Simulation summary

- BiNa (space group P4/mmm): r²SCAN+rVV10 E_form -0.40 eV per atom [experimental value: formation enthalpy -15.6 kcal/mol (298 K)]
- germanium diselenide (space group P4_2/nmc): r²SCAN+rVV10 E_form -0.27 eV per atom [experimental value: GeSe2 (phase not stated): formation enthalpy -90 kJ/mol (298 K)]
- Zr4SiC2 (space group Cmcm): r2SCAN E_form -0.89 eV per atom
- AgMg2Sc2 (space group I4/mmm): revTPSS E_form -0.11 eV per atom
- ordered CdGeAs1.5P0.5 (space group C2): r2SCAN E_form -0.15 eV per atom
- K2GeTe4 (space group P2_1/c): r2SCAN E_form -0.67 eV per atom
- AlSc3B4 (space group Pmmm): r2SCAN E_form -0.76 eV per atom
- Bi2SbTe3 (space group P-3m1): r²SCAN+D4 E_form -0.22 eV per atom
- Zn3Mo3N (space group Fd-3m): HSE06 E_form -0.15 eV per atom
- CdAs2 (space group I4122): r²SCAN+rVV10 E_form -0.13 eV per atom [experimental value: formation enthalpy -23.4 kJ/mol (by electromotive force measurements)]
- MnCuSb2 (space group P-3m1): r2SCAN E_form -0.07 eV per atom
- SnGa4Sb2Te (space group I-42m): HSE06 E_form -0.23 eV per atom
- Bi2OSe2 (space group P4/nmm): r²SCAN+rVV10 E_form -0.74 eV per atom
- PrCoGe2 (space group Cmcm): r2SCAN E_form -0.64 eV per atom
- ordered ZnSe0.2S0.8 (space group I-4): HSE06 E_form -0.95 eV per atom
- dysprosium oxysulfide (space group P-3m1): r²SCANh E_form -3.58 eV per atom [experimental value: formation enthalpy -1762 kJ/mol (powder, average of compiled experimental values)]
- BaBS3 (space group Pnnm): r²SCAN+rVV10 E_form -1.24 eV per atom
- Au3Ag5 (space group Cmmm): r2SCAN E_form -0.07 eV per atom
- ordered Cd0.8Zn0.2Te (space group I-4): HSE06 E_form -0.59 eV per atom
- Zr2CO (space group C2/c): r2SCAN E_form -1.95 eV per atom
- FeSbTe (space group P2_1/c): rev-vdW-DF2 E_form -0.15 eV per atom
- CdAgTe4 (space group P2_1/c): r2SCAN E_form -0.17 eV per atom
- TiScO (space group P4/nmm): r2SCAN E_form -2.11 eV per atom
- InTaHf2C2 (space group P6_3/mmc): r2SCAN E_form -0.82 eV per atom